- rhombohedral KScPBr (R3m): MACE-MPA-0 (machine-learned potential) GH 18.48 GPa, Young's modulus (Voigt–Reuss–Hill average) 47.49 GPa, elastic stiffness c11 65.26 GPa, elastic stiffness c12 24.95 GPa, elastic stiffness c13 22.02 GPa, elastic stiffness c33 62.70 GPa
- monoclinic GeSi2C2Sn (Cm): DFT (LDA) atomic volume 14.6 Å^3/atom
- rhombohedral HfGe4SiN8 (R3m), -1.6% biaxial strain in the (10-10) plane: DFT-PBEsol E_strain 7.528 meV per atom, average in-plane stress (tensile positive) -7.362 GPa
- monoclinic Ga3AlP2As2 (Pm), +1.6% biaxial strain in the (001) plane, other dimensions held: PBE+D3 calculated minimum direct band gap 0.941 eV
- Sr3Hf2SnO9 (P-3m1), -1.6% biaxial strain in the (0001) plane: PET-OMAD-S (machine-learned potential) E_strain 6.385 meV per atom, average in-plane stress (tensile positive) -4.726 GPa
- orthorhombic CdSnMgO3 (Pmm2), at 12 GPa: DFT-PBEsol atomic volume 11.9 Å^3/atom
- boron antimonide, two-dimensional structure: WC electron affinity χ 4.24 eV
- orthorhombic ordered In0.2Ga0.8P (Imm2), +4.5% uniaxial strain along [100]: TASK calculated band gap 1.95 eV
- zinc-blende carborundum, +3% biaxial strain in the (001) plane, other dimensions held: DFT-PBEsol lowest zone-centre optic mode frequency (negative when imaginary) 735.5 cm^-1
- Ga2SeS (P63mc), +1.5% biaxial strain in the (0001) plane, other dimensions held: DFT-r2SCAN direction-averaged hole mass mh (harmonic mean) 0.355 mₑ
- wurtzite ZnO (P63mc), +1% uniaxial strain along [0001], other dimensions held: DFT-PBE (remark: doubtful) ε∞ (isotropic average) 5.753; vs measured: unstrained ZnO (wurtzite, P63mc): electronic permittivity = 3.75
- In3GaTe2Se2 (F222), -0.75% biaxial strain in the (010) plane: DFT-PBE E_strain 0.593 meV per atom, average in-plane stress (tensile positive) -0.392 GPa
- zinc-blende MnN (F-43m), +2% biaxial strain in the (110) plane, other dimensions held: PET-OMat-S (machine-learned potential) lowest zone-centre optic mode frequency (negative when imaginary) 528.6 cm^-1
- tetragonal Al3PAs2 (I-4m2): optB88-vdW bulk modulus B0 72 GPa
- antiperovskite Cu3PdN, -1.5% biaxial strain in the (110) plane: WC (remark: doubtful) average in-plane stress (tensile positive) -4.181 GPa
- monoclinic K4AgAuBi2 (C2/m): DFT-PBEsol atomic volume 34.4 Å^3/atom
- monoclinic HfNiSi4 (P2/c): DFT-r2SCAN average DOS within approximately ±0.4 eV of the Fermi level 0.282 states/eV per atom
- trigonal GaAl2P2Sb (P3m1): DFT (LDA) heat of formation -0.30 eV per atom
- orthorhombic Tl6SiGeF14 (Cmmm): revPBE me* 0.49 mₑ
- Hf3TiO8 (Cmmm): SevenNet-0 (machine-learned potential) relative energy E_rel (reference: Immm ordering) -1.803 meV per atom
- tetragonal zirconium(IV) silicate (I41/a), on the lattice of ZrGeO4: DFT-PBEsol (remark: without LO-TO splitting) highest Γ-point phonon frequency 799 cm^-1; vs measured: unstrained ZrSiO4 (I41/a): highest zone-centre phonon = 887 cm⁻¹ (298 K, Raman)
- tetragonal cobalt metal (I4/mmm): DFT-PBEsol average DOS within approximately ±0.2 eV of the Fermi level 1.317 states/eV per atom, avg. Fermi velocity vF 3.422 10⁵ m/s, spin polarisation of the electronic states near the Fermi level -78.22 %, maximum local spin moment 1.726 μ_B; vs measured: Co (P63/mmc): ordered moment = 1.71 μB (powder, for Co)
- hexagonal ordered Sn0.5Si0.5C (P63mc), -0.75% uniaxial strain along [11-20]: DFT-PBEsol atomic volume 13.0 Å^3/atom
- MgSb2O6 (P-421m): DFT-PBE (remark: without LO-TO splitting) highest Γ-point phonon frequency 771 cm^-1